* orthorhombic ScIn₂N₃ in Cmc2₁, (100) face, 5.3 Å thick: DFT-r2SCAN mean NN distance 2.077 Å, film thickness t from the outermost nuclear positions 3.459 Å, closest atom–atom distance 2.067 Å
* rhombohedral Sn₃GeSe₄ in R3m: PET-OMat-S (machine-learned potential) volume 27.4 Å³ per atom
* Cs2PtI6 in Fm-3m: DFT-r2SCAN ρ_calc 5.245 g cm⁻³, mean NN distance 3.010 Å, unit-cell parameter a 11.57 Å, average distance from Cs to its 12 nearest neighbors 4.094 Å; vs experimental value: a = 11.158 Å (diffraction)
* In2AlAs3 in I-4m2, neutral In interstitial, 30-atom cell, from the pure elements: SevenNet-0 (machine-learned potential) energy of formation 2.11 eV